Crystal; Functional; Theoretical minimum direct band gap [eV]; experiment
α-MoO₃; DFT-LDA; 2.204; MoO3 (orthorhombic alpha-MoO3, Pnma): smallest direct gap = 3.2 eV (nanostructure, diffuse reflectance spectroscopy)